Crystal  Symmetry  System  Functional  Remark  Result  observed
1T-Se2Ti  P-3m1, no. 164  -  DFT (PBE)  the same as without the splitting, since it is a metal in PBE  ω_max(Γ) with LO-TO splitting 287 cm⁻¹  -
BaTiSi3O9  P-6c2  -  HSE06+D3  -  ΔE_f -3.1 eV/atom  -
cubic GaSe8V4  -  -  revPBE+D3  -  length of lattice vector a 9.989 angstrom  a = 10.135 Å (diffraction)
defect chalcopyrite Ga2Se4Zn  -  -  r2SCANh  -  theoretical electronic band gap 2.6 eV  band gap = 2.2 eV (defect chalcopyrite, 298 K, approximate)
nine-layer rhombohedral BaO3Ru  -  -  MS2  -  net magnetization 0.1 Bohr magnetons per atom  BaO3Ru (3C cubic perovskite, Pm-3m): saturation moment per atom = 0.16 μB
orthorhombic PRe2  Pnma, no. 62  -  rVV10  -  orientation-averaged shear modulus G 176 GPa; isotropic Young's modulus 435 GPa; Poisson's ratio (polycrystalline average) 0.239; elastic constant C11 596 GPa; elastic constant C12 184 GPa; elastic constant C13 172 GPa  -
MgAl2O4 spinel  Fd-3m  -  BEEF-vdW  -  ΔE_f -3.0 eV/atom  formation enthalpy = -2299.1 kJ/mol (spinel, 298.15 K, about 15% inversion)
cubic I4Si  Pa-3, no. 205  -  LAK  -  ΔE_f -0.4 eV/atom  formation enthalpy = -189.5 kJ/mol (298 K)
KPb2Cl5  P21/c  -  SCAN  it relaxed far from the starting structure; without LO-TO splitting  top zone-centre optical mode 218 cm⁻¹  -
hexagonal CrH  -  -  AM05  -  orientation-averaged shear modulus G 177 GPa; isotropic Young's modulus 436 GPa; Poisson's ratio (polycrystalline average) 0.231; elastic constant C11 473 GPa; elastic constant C12 179 GPa; elastic constant C13 153 GPa  -
Co2Al5  P63/mmc  -  DFT (PBEsol)  -  volume 13 Å³ per atom  volume = 13.67 Å³/atom (diffraction)
scheelite F4GdLi  -  with r2SCAN cell and atomic positions  r2SCAN with independent particles and HSE06's gap, at long wavelengths  -  index of refraction (n) 1.47; birefringence magnitude 0.0135  -
eitelite C2MgNa2O6  -  -  PBEsol, Reuss's bound at 300 K, on the crystal relaxed again in that  -  bulk modulus 55 GPa  bulk modulus = 71.1 GPa (single crystal, synchrotron single-crystal XRD in a diamond-anvil cell to 13.7 GPa)
Tl3TaS4  I-43m  -  LAK  -  theoretical E_g (direct) 3.01 eV  band gap = 2.7 eV (optical absorption edge)
tetragonal Cl3CsIn  I4/m, no. 87  -  B3LYP  -  length of lattice vector a 7.932 angstrom; c-axis length 11.477 angstrom  -
orthorhombic H4Mg10O18Si3  Pnn2, no. 34  -  HSE06 hybrid DFT  -  theoretical E_g (direct) 7.11 eV  -